DFT results

CdZnTe2 in P3m1, (11-20) surface, 4.4 Å film by PBE+D4 -> electron affinity 3.15 eV
MoFe<sub>2</sub>B<sub>4</sub> (molybdenum iron boride) in Immm by BLYP -> calculated E<sub>g</sub> 0.00 eV
WGeSi, (110) film, about 9 Å thick by DFT (PBEsol) -> work function Φ 4.47 eV
BN in Fmm2, sheet, 2 layers by rev-vdW-DF2 (remark: without LO-TO splitting) -> ω<sub>max</sub>(Γ) 1350 cm^-1
tantala in Cmmm, (0 1 0)-oriented surface, 19.5 Å film by HSE06@PBE -> calculated E<sub>g</sub> 2.84 eV; vs measured: bulk Ta2O5 (Amm2): band gap 4.0 eV (powder, diffuse reflectance)
layered hexagonal aluminum nitride in P6<sub>3</sub>/mmc, neutral vacancy on the nitrogen sublattice (V<sub>N</sub>), 48-atom cell, Al-rich by PET-OMat-S (machine-learned potential) -> energy of formation 1.54 eV
Cd3Hg3STe5 in Cm, Bi substituting for Hg (site 1 of 3), 1 in 9 by DFT (PBEsol) -> cell parameter a 16.95 Å, lattice constant b 4.549 Å, unit-cell parameter c 10.72 Å, doped-site bond distance d<sub>avg</sub>, averaged over the 4 nearest neighbours 2.964 Å, change in average atomic volume 1.613 %
Ba<sub>2</sub>CaReS<sub>6</sub> (barium calcium rhenium sulfide) in I4/m by revPBE (remark: doubtful: it includes the strain energy of another functional's geometry) -> heat of formation -1.17 eV/atom